## Pt3Cd7 (Im-3m)
PET-OMAD-S (machine-learned potential) results
softest optical mode frequency at q = 0 (negative if unstable): 15.79 cm⁻¹

## CTiO4 (Cmmm)
MACE-MPA-0 (machine-learned potential) results
softest optical mode frequency at q = 0 (negative if unstable): -765.1 cm⁻¹

## rutile-type zirconia (P42/mnm), +1% (001) biaxial strain, out-of-plane dimension fixed
PBEsol results
softest optical mode frequency at q = 0 (negative if unstable): 119.5 cm⁻¹
mean high-frequency relative permittivity: 5.144
long-wavelength index of refraction (isotropic average): 2.268
signed birefringence (nε − nω): 0.146
experiment: unstrained ZrO2 (baddeleyite, P21/c): size of the birefringence = 0.07 (greatest minus least index); unstrained ZrO2 (phase not stated): electronic permittivity = 4.8 (from refractive index squared), refractive index = 2.13

## InTaC2 (P63mc)
PET-OMAD-S (machine-learned potential) results
softest optical mode frequency at q = 0 (negative if unstable): 47.51 cm⁻¹

## KInH2O2 (Amm2)
SevenNet-l3i5 (machine-learned potential) results
softest optical mode frequency at q = 0 (negative if unstable): -349.0 cm⁻¹

## cesium zirconium iodide (Fm-3m)
PBEsol results
softest optical mode frequency at q = 0 (negative if unstable): 12.89 cm⁻¹
mean high-frequency relative permittivity: 4.797
long-wavelength index of refraction (isotropic average): 2.190
signed birefringence (nε − nω): 0.000

## YSc4N5 (R-3m)
MACE-MPA-0+D3(BJ) (machine-learned potential) results
softest optical mode frequency at q = 0 (negative if unstable): 118.2 cm⁻¹

## NiBrI, sheet, on the lattice of NiClI
PBEsol results
softest optical mode frequency at q = 0 (negative if unstable): 88.96 cm⁻¹

## SrZn2N2 (P-3m1)
PBE results
softest optical mode frequency at q = 0 (negative if unstable): 122.0 cm⁻¹

## Zn4Bi2S (P4/mmm)
PBE+D3 results
softest optical mode frequency at q = 0 (negative if unstable): -220.2 cm⁻¹

## Sn3ZnO4 (Pmm2)
PBE+D3(BJ) results
softest optical mode frequency at q = 0 (negative if unstable): 59.12 cm⁻¹
mean high-frequency relative permittivity: 7.298
long-wavelength index of refraction (isotropic average): 2.701

## In2GaAs2Sb (Imm2)
PBEsol results
softest optical mode frequency at q = 0 (negative if unstable): 50.39 cm⁻¹

## Ti2CuAl (Pmmm)
EAM (force field) results
remark: doubtful: it relaxed to a cell whose proportions differ from the given one's by over 8%
softest optical mode frequency at q = 0 (negative if unstable): 106.2 cm⁻¹

## ordered Ge1.5Sn1.5N4 (P-6)
MACE-MPA-0 (machine-learned potential) results
softest optical mode frequency at q = 0 (negative if unstable): -82.70 cm⁻¹

## Ta2O5 (Cmmm), +1% uniaxial strain along [010]
CHGNet 0.3.0 (machine-learned potential) results
softest optical mode frequency at q = 0 (negative if unstable): -38.48 cm⁻¹

## TaWN (P3m1)
PET-OMAD-S (machine-learned potential) results
softest optical mode frequency at q = 0 (negative if unstable): 82.64 cm⁻¹

## ordered In0.75Ga0.25Se (Cm), uniaxial strain ε = +2.4% along [010]
PET-OMat-S+D3(BJ) (machine-learned potential) results
softest optical mode frequency at q = 0 (negative if unstable): 38.40 cm⁻¹

## Sr3GeSe (P3m1)
MACE-MPA-0 (machine-learned potential) results
softest optical mode frequency at q = 0 (negative if unstable): 34.54 cm⁻¹

## LaScAl2O6 (R32)
SevenNet-0+D3(BJ) (machine-learned potential) results
softest optical mode frequency at q = 0 (negative if unstable): -202.4 cm⁻¹

## strontium peroxide (I4/mmm)
r2SCAN results
softest optical mode frequency at q = 0 (negative if unstable): 113.4 cm⁻¹

## LiAuB2Si2 (P-3m1)
PBE results
softest optical mode frequency at q = 0 (negative if unstable): -95.52 cm⁻¹

## rock-salt TiN (Fm-3m), -0.5% uniaxial strain along [001]
PET-OMat-S (machine-learned potential) results
softest optical mode frequency at q = 0 (negative if unstable): 482.6 cm⁻¹

## ordered MgS0.5Se0.5 (Pmn21)
revPBE results
softest optical mode frequency at q = 0 (negative if unstable): 69.97 cm⁻¹

## CdI2-type tin diselenide
LDA results
softest optical mode frequency at q = 0 (negative if unstable): 132.8 cm⁻¹

## zincblende cadmium telluride (F-43m), biaxial ε∥ = -1.5%, (001) plane
LDA results
softest optical mode frequency at q = 0 (negative if unstable): 152.7 cm⁻¹

## Na2LiF3 (P-3m1), biaxial ε∥ = +2%, (0001) plane
PBEsol+D3(BJ) results
softest optical mode frequency at q = 0 (negative if unstable): 153.5 cm⁻¹

## GaAlN2 (P3m1), +1% biaxial strain in the (0001) plane
PBEsol results
softest optical mode frequency at q = 0 (negative if unstable): 184.2 cm⁻¹
mean high-frequency relative permittivity: 5.175
long-wavelength index of refraction (isotropic average): 2.275
signed birefringence (nε − nω): 0.027
experiment: Al0.5Ga0.5N (alloy, P63mc): electronic permittivity = 4.4 (film, in the basal plane, infrared ellipsometry)

## Sb2Se2Te, two-dimensional structure, biaxial in-plane strain ε = -1.5%
MACE-MPA-0 (machine-learned potential) results
softest optical mode frequency at q = 0 (negative if unstable): 46.87 cm⁻¹

## ZrTa (Cmmm)
EAM (force field) results
softest optical mode frequency at q = 0 (negative if unstable): 75.22 cm⁻¹

## rocksalt vanadium carbide, biaxial ε∥ = -1%, (001) plane
r2SCAN results
softest optical mode frequency at q = 0 (negative if unstable): 520.3 cm⁻¹

## SnSi5C6 (P3m1), under 4.5 GPa pressure
PET-OMat-S (machine-learned potential) results
softest optical mode frequency at q = 0 (negative if unstable): 86.86 cm⁻¹

## TiNbNi4Al2 (P4/mmm)
PET-OMat-S (machine-learned potential) results
softest optical mode frequency at q = 0 (negative if unstable): 63.52 cm⁻¹